| compound | symmetry | case | functional | volume per atom [Å³/atom] | observed |
|---|---|---|---|---|---|
| tetragonal ordered Hf1.5Ti0.5Rh | P4mm, no. 99 | - | optB88-vdW | 17.9 | - |
| orthorhombic ZnSe | Cmc21, no. 36 | - | vdW-DF3-opt1 | 22.2 | ZnSe (F-43m): volume 22.55 Å³/atom (diffraction) |
| tetragonal Ru2SiP | P4/mmm, no. 123 | - | rev-vdW-DF2 | 12.7 | - |
| La2AlGaO6 | R-3 | - | MACE-MPA-0 (machine-learned potential) | 11.6 | - |
| rhombohedral Pb4MgSe5 | R3m, no. 160 | - | PET-MAD-S 1.6 (machine-learned potential) | 35.9 | - |
| tetragonal AuRh4 | I4/m, no. 87 | - | r²SCAN | 14.4 | - |
| triclinic Hg5CdS2Se4 | P1, no. 1 | (001) biaxial strain, ε = -1% | PET-MAD-S 1.6 (machine-learned potential) | 28.1 | - |
| hexagonal GaCuS2 | P63/mmc, no. 194 | - | PBEsol | 19.0 | GaCuS2 (I-42d): volume 18.72 Å³/atom (diffraction) |
| tetragonal InSc2YN4 | I4/mmm, no. 139 | [110] axis strained uniaxially by +2% | PBEsol | 12.5 | - |
| rhombohedral NiCo3AgNb | R3m, no. 160 | - | MACE-MPA-0 (machine-learned potential) | 12.8 | - |
| cubic SnZn | Pm-3m, no. 221 | - | PBEsol | 20.9 | - |
| cubic ordered In0.25Ga0.75Sb | P-43m, no. 215 | - | SCAN | 29.9 | - |
| hexagonal Fr3OI | P63/mmc, no. 194 | - | PBEsol | 41.2 | - |
| Mg3CdHg2Te6 | C2/m | - | PBEsol | 35.4 | - |
| Ga3AlAs3P | R3m | - | r²SCAN | 22.2 | - |
| tetragonal ordered Fe2Sb0.75As0.25 | I4mm, no. 107 | - | r²SCAN | 15.8 | - |
| monoclinic SnHgCu2SeTe3 | Cm, no. 8 | - | PBEsol | 28.1 | - |
| rhombohedral Sn2InNi3 | R32, no. 155 | - | SevenNet-l3i5 (machine-learned potential) | 17.5 | - |
| orthorhombic CuCa2O3 | Immm, no. 71 | [100] axis strained uniaxially by -2% | PBEsol | 12.0 | unstrained CuCa2O3 (Immm): volume 12.56 Å³/atom (diffraction) |
| trigonal Mg5SrAs4 | P-3m1, no. 164 | - | PBEsol | 22.8 | - |
| orthorhombic ordered NbW0.5Mo0.5 | Pmmm, no. 47 | - | PET-OMAD-S (machine-learned potential) | 16.4 | - |
| Mo2Si3C5 | R3m | +1% biaxial strain in the (0001) plane | r²SCAN | 11.4 | - |
| monoclinic Ag3CuRh | Cm, no. 8 | - | optB88-vdW | 15.9 | - |
| Mg3Zn3SeTe5 | P3m1 | - | r²SCAN | 30.0 | - |